TaNb3N4 (P-6m2), C substituting for N (next to 3 Nb and 3 Ta), 1 in 16; GGA-PBEsol; a 2.962 angstrom; unit-cell edge length c 11.00 angstrom; mean distance between the dopant and its 6 nearest neighbours 2.186 angstrom; lattice volume change on a per-atom basis 0.218 %
Ta2WTiSi4 (Pmm2); GGA-PBE; a 3.034 angstrom; b-axis length 8.006 angstrom; unit-cell edge length c 5.108 angstrom
tetragonal HfSiS (P4/nmm); GGA-PBE; a 3.526 angstrom; unit-cell edge length c 8.100 angstrom; mass density 7.872 g/cm3; mean nearest-neighbour (NN) spacing 2.601 angstrom; average bond length from Hf to its 9 closest atoms 2.738 angstrom; vs measured: a = 3.52, c = 8 Å (tetragonal PbFCl type)
tetragonal Li2Mg3As2S (P4/mmm); GGA-PBE; a 3.862 angstrom; unit-cell edge length c 9.751 angstrom
Co2NiSi6 (P-3m1), Fe substituting for Co, 12.5% Fe; r²SCAN; a 3.761 angstrom; unit-cell edge length c 9.265 angstrom; mean distance between the dopant and its 8 nearest neighbours 2.292 angstrom; lattice volume change on a per-atom basis 0.160 %
WC, (11-20) surface slab, slab thickness of about 9 Å; GGA-PBE; a 5.411 angstrom; b-axis length 5.998 angstrom; mean nearest-neighbour (NN) spacing 1.993 angstrom; thickness d from the bottommost to the topmost atom 8.086 angstrom
Ga-I, Si_Ga defect, 1-in-32 replacement; GGA-PBEsol; a 4.550 angstrom; b-axis length 7.591 angstrom; unit-cell edge length c 4.479 angstrom; mean distance between the dopant and its 7 nearest neighbours 2.653 angstrom; lattice volume change on a per-atom basis -0.354 %
monoclinic Ti2HfMoC4 (P2/m); GGA-PBE; a 5.396 angstrom; b-axis length 3.121 angstrom; unit-cell edge length c 5.414 angstrom
ordered GaSe0.75S0.25, Ge_Ga defect (site 4 of 4) in a sheet, 1-in-16 replacement; GGA-PBEsol; a 3.728 angstrom; b-axis length 6.459 angstrom; thickness d from the bottommost to the topmost atom 4.871 angstrom; mean distance between the dopant and its 4 nearest neighbours 2.523 angstrom; relative variation of the area per atom 0.879 %
tetragonal Mg2SnPCl3 (P4/mmm), Sb_Sn defect, 1-in-4 replacement; GGA-PBE; a 5.456 angstrom; unit-cell edge length c 5.550 angstrom; mean distance between the dopant and its 6 nearest neighbours 2.749 angstrom; lattice volume change on a per-atom basis -0.507 %
trigonal MoSeS (P-3m1); PBE+D3(BJ); a 3.210 angstrom; unit-cell edge length c 24.81 angstrom
orthorhombic SnPtS2Se2 (Imm2), Cl_S defect (next to 2 Pt and 1 Sn), doped with 6.25% chlorine; GGA-PBE; a 7.425 angstrom; b-axis length 7.597 angstrom; unit-cell edge length c 10.53 angstrom; mean distance between the dopant and its 3 nearest neighbours 2.666 angstrom; lattice volume change on a per-atom basis 0.115 %
tetragonal Ta2Nb2CuAgAl10 (I4/mmm); GGA-PBE; a 5.482 angstrom; unit-cell edge length c 17.29 angstrom
osbornite (TiN), O_N defect, doped with 25% oxygen; GGA-PBE; a 4.255 angstrom; mean distance between the dopant and its 6 nearest neighbours 2.127 angstrom; lattice volume change on a per-atom basis 0.547 %
WN (P63mc), P substituting for N, 1 in 18; GGA-PBEsol; a 2.919 angstrom; unit-cell edge length c 6.373 angstrom; mean distance between the dopant and its 4 nearest neighbours 2.504 angstrom; lattice volume change on a per-atom basis 1.840 %
monoclinic SnSi2 (Cm); GGA-PBEsol; a 15.19 angstrom; b-axis length 4.083 angstrom; unit-cell edge length c 9.780 angstrom